Calculated properties

Formula, Space group, System, Method, Remark, ΔHf [eV/atom], measured
CaI8Pb3, "P-3m1, no. 164", -, PBEsol+D3(BJ), -, -1.50, -
NaNbO3, R3c, -, MACE-MPA-0 (machine-learned potential), -, -2.59, "NaNbO3 (Pbcm): formation enthalpy -1315.9 kJ/mol, or -2.7277 eV/atom (298 K)"
orthorhombic perovskite GeMgO3, -, -, PBEsol, -, -2.14, "GeMgO3 (phase not stated): formation enthalpy -1208.3 kJ/mol, or -2.5046 eV/atom (298 K)"
Cl6CsKSn, "F-43m, no. 216", -, PET-MAD-S 1.6 (machine-learned potential), -, -1.76, -
CGeSi2, "P3m1, no. 156", -, PBE, -, 0.36, -
Al5P3Sb2, "Cm, no. 8", -, PET-MAD-S 1.6 (machine-learned potential), -, -0.48, -
monoclinic ClKO3, -, -, optB86b-vdW, doubtful: it includes the strain energy of another functional's geometry, -0.91, formation enthalpy -397.73 kJ/mol (298.15 K)
Ga2SeS, R3m, -, PBEsol+D3(BJ), doubtful: it includes the strain energy of another functional's geometry, -0.60, -
Al8AsP4Sb3, "R3m, no. 160", -, PBE, doubtful: it includes the strain energy of another functional's geometry, -0.38, -
CdMg3O5Zn, "P2/m, no. 10", -, SevenNet-0 (machine-learned potential), -, -2.07, -
CaPd2As2, I4/mmm, -, r²SCAN, -, -0.81, -
In2SeTe, "R3m, no. 160", "two-dimensional (2D) nanosheet, layer number N = 1", PBEsol+D3(BJ), doubtful: it includes the strain energy of another functional's geometry, -0.18, -
Br3Cl3Cs2Ge2, "Cm, no. 8", -, LDA, -, -1.48, -
Zr2Ga, I4/mcm, -, PET-MAD-S 1.6 (machine-learned potential), -, -0.56, "formation enthalpy -160.2 kJ/mol (powder, high-temperature direct synthesis calorimetry)"
CuO2Sn, "P4mm, no. 99", -, PBE+D3, doubtful: it includes the strain energy of another functional's geometry, -0.85, -
As3PSc4, "Pm-3m, no. 221", -, LDA, -, -1.53, -
SSe2TeZr2, "Pm, no. 6", "two-dimensional (2D) nanosheet, layer number N = 1", PBE+D3(BJ), -, -1.19, -
GeSb2SeTe3, Cm, -, r2SCAN+rVV10, doubtful: it includes the strain energy of another functional's geometry, -0.13, -
Hf2SeS3, Cm, -, LDA, doubtful: it includes the strain energy of another functional's geometry, -1.60, -
Ge2Si, "Imma, no. 74", -, LDA, doubtful: it includes the strain energy of another functional's geometry, 0.02, -
BaO6SrTi2, "P4/mmm, no. 123", -, PBE, -, -3.14, -
Ga5PAs4, R3m, -, PBE, doubtful: it includes the strain energy of another functional's geometry, -0.35, -
Mo2WVS8, Pmm2, -, PET-OMAD-S (machine-learned potential), doubtful: it includes the strain energy of another functional's geometry, -0.97, -
GeSeSnTe, "R3m, no. 160", -, PET-MAD-S 1.6 (machine-learned potential), doubtful: it relaxed to a cell whose proportions differ from the given one's by over 8%, -0.22, -